Simulation summary

When WNi (P4/mmm, #123) is calculated with r2SCAN, the unit-cell parameter a is 2.654 Å, the lattice parameter c is 3.729 Å, the D_calc is 15.34 g/cm3, the mean NN distance is 2.645 Å and the shortest nearest-neighbor distance is 2.645 Å.
We ran r2SCAN on SnSi7C8 (P3m1, #156) and found that its unit-cell parameter a is 3.138 Å and its lattice parameter c is 20.65 Å.
When P substituting for Te in a sheet of PtTe2 (12.5% P) is calculated with LDA, the calculated widest band gap in the vicinity of the Fermi level is 0.241 eV and the calculated E_gap (HOMO-LUMO) is 0.000 eV.
We ran PBE+D3(BJ) on P substituting for Se (next to 3 Sn) in ZrSn3Se8 (P-3m1) (1 in 24) and found that its energy of substitution is 1.42 eV.
When Pd2In3 (P-3m1, #164) is calculated with PBE, the unit-cell parameter a is 4.610 Å and the lattice parameter c is 5.621 Å. In the lab, it shows a = 4.537, c = 5.508 Å.
We ran PBEsol on neutral sodium on the gold site (NaAu) in cubic Laves phase Au2Na (in the sodium-rich limit, using a cell of 24 atoms) and found that its formation enthalpy is 0.06 eV.
We ran rev-vdW-DF2 on WSeTe (P-3m1, #164) and found that its atomic volume is 23.0 Å³ per atom.
We ran PBEsol on neutral palladium on the mercury site (PdHg) in Pd2SbHg (Fm-3m, #225) (32-atom host supercell, chemical potentials taken from the elemental phases) (remark: doubtful: it includes the strain energy of another functional's geometry) and found that its formation enthalpy is -0.10 eV.
We ran r2SCAN on the (100) InBiGaAlSb4 surface (I-4, #82) (12.8 Å thick film) (remark: doubtful: it includes the strain energy of another functional's geometry) and found that its E_surf is 0.29 J/m^2.
We ran PBEsol on Sr2TiSnO6 (P4/mmm, #123) (remark: doubtful: it includes the strain energy of another functional's geometry) and found that its formation energy is -2.75 eV atom⁻¹.
When Fe5Co4Ni (P4/mmm, #123) is calculated with PBEsol, the formation energy is 0.00 eV atom⁻¹.
We ran PET-OMat-S (machine-learned potential) on MgNiTe4 (P2_1/c, #14) and found that its shear modulus (VRH average) is 22.17 GPa, its aggregate Young's modulus Y (VRH) is 58.09 GPa, its ν (Hill average) is 0.310, its vL (polycrystal) is 3.563 km s⁻¹, its isotropic aggregate VS is 1.869 km s⁻¹ and its θD^el is 210.4 K.
We ran PBE on MgPb4Se3Te2 (Cm, #8) (remark: doubtful) and found that its average electron effective mass is 0.21 m_e.
We ran PBE on Zn4SSeTe2 (Cm) and found that its formation energy is -0.58 eV atom⁻¹.
We ran vdW-DF-cx on a sheet of GeBi2Te4 (R-3m) (2 layers) and found that its calculated smallest valence-to-conduction band gap at the same k-point is 0.677 eV. Experiment gives bulk GeBi2Te4 (R-3m) a band gap of 0.18 eV.
When a sheet of SnPtSe4 (P2/m, #10) (number of layers: 1) is calculated with rev-vdW-DF2, the valence band maximum below the vacuum level is 5.64 eV.
When Hf2Ti2NbN5 (Imm2, #44) is calculated with SevenNet-0 (machine-learned potential), the atomic volume is 10.8 Å³ per atom.
We ran PW91 on Ga2PSb (P3m1, #156) (remark: doubtful: it includes the strain energy of another functional's geometry) and found that its formation energy is -0.21 eV atom⁻¹.
We ran HSE06@PBE on the (110) chalcopyrite silver selenogallate surface (4.2 Å thick film) and found that its electron affinity (EA) is 3.49 eV.
When a neutral vacancy on the sulfur sublattice (VS) (next to 1 Hf, 3 S and 3 Zr) in HfZr2S6 (P-3m1, #164) (36-atom host supercell, chemical potentials taken from the elemental phases) is calculated with PET-OMat-S (machine-learned potential), the formation enthalpy is -0.19 eV.
When tin(IV) oxide (P3_221, #154) is calculated with PBEsol (remark: doubtful), the formation energy is -1.38 eV atom⁻¹. When SnO2 (rutile, P42/mnm) is measured, the formation enthalpy is -138.8 kcal/mol, or -2.006 eV/atom.
When the (001) face-centered cubic platinum surface (7.9 Å thick film) is calculated with PBE+rVV10L, the E_surf is 2.24 J/m^2. Measurements on Pt (Fm-3m) find a mean surface energy of 2.28 J/m² (polycrystal).
When the (010) Hf2Ti2CN surface (Cmmm, #65) (7.6 Å thick film) is calculated with PBE, the density of states within about 0.2 eV of the Fermi energy is 1.018 states/eV per atom.
We ran r2SCAN on the (11-20) WTiC2 surface (P-6m2, #187) (7.2 Å thick film) and found that its E_surf is 2.41 J/m^2.